Comparing methods with experiment: lattice constant c

### tetragonal KN3
| source | value | notes |
|---|---|---|
| LDA | 6.741 Å | calculated |
| r²SCAN | 7.015 Å | calculated |
| PBE0 | 7.172 Å | calculated |
| measured | 7.06 Å | tetragonal, F5_2 |
| measured | 7.144 Å | tetragonal, single crystal, 298 K, single-crystal X-ray diffraction |
| measured | 7.094 Å | X-ray diffraction |
| measured | 7.056 Å | body-centred tetragonal |

### Na3H6VO7 (R3)
| source | value | notes |
|---|---|---|
| PBE | 7.839 Å | calculated |
| measured | 7.788 Å | 298 K, X-ray diffraction |

### Chevrel phase PuMo6Se8 (R-3)
| source | value | notes |
|---|---|---|
| PBEsol | 11.87 Å | calculated |
| measured | 11.91 Å | rhombohedral, hexagonal axes |

### Tm4Mn4Sn7 (I4/mmm)
| source | value | notes |
|---|---|---|
| PBE | 5.809 Å | calculated |
| measured | 5.837 Å | diffraction |

### Nb4O5 (P42/nmc)
| source | value | notes |
|---|---|---|
| r²SCAN | 4.81 Å | calculated |
| measured | 4.814 Å | diffraction |

### wurtzite BeO (P63mc)
| source | value | notes |
|---|---|---|
| AM05 | 4.381 Å | calculated |
| LDA | 4.329 Å | calculated |
| HSE06 | 4.363 Å | calculated |
| measured | 4.384 Å | hexagonal |
| measured | 4.376 Å | wurtzite |
| measured | 4.377 Å | bromellite (zincite type), 299 K, X-ray diffraction |

### SrPd2Ge2 (I4/mmm)
| source | value | notes |
|---|---|---|
| PBE | 10.33 Å | calculated |
| r²SCAN | 10.3 Å | calculated |
| PBEsol | 10.24 Å | calculated |
| measured | 10.104 Å | powder XRD |
| measured | 10.065 Å | ThCr2Si2-type body-centered tetragonal, X-ray powder diffraction |

### ThNi2H2 (P6/mmm)
| source | value | notes |
|---|---|---|
| r²SCAN | 3.499 Å | calculated |
| measured | 3.951 Å | diffraction |

### Ca2PI (R-3m)
| source | value | notes |
|---|---|---|
| PBEsol | 21.99 Å | calculated |
| r²SCAN | 22.29 Å | calculated |
| PBE | 22.45 Å | calculated |
| measured | 22.19 Å | - |

### LiMnBO3 (P-6)
| source | value | notes |
|---|---|---|
| PBE+U | 3.19 Å | calculated |
| measured | 3.147 Å | diffraction |

### tetragonal Ba2MgSi2O7
| source | value | notes |
|---|---|---|
| HSE06 | 5.426 Å | calculated |
| measured | 5.406 Å | single crystal, single-crystal X-ray diffraction |

### CeAu2Si2 (I4/mmm)
| source | value | notes |
|---|---|---|
| PBEsol | 10.14 Å | calculated |
| measured | 10.212 Å | diffraction |
| measured | 10.24 Å | ThCr2Si2 type, X-ray powder diffraction |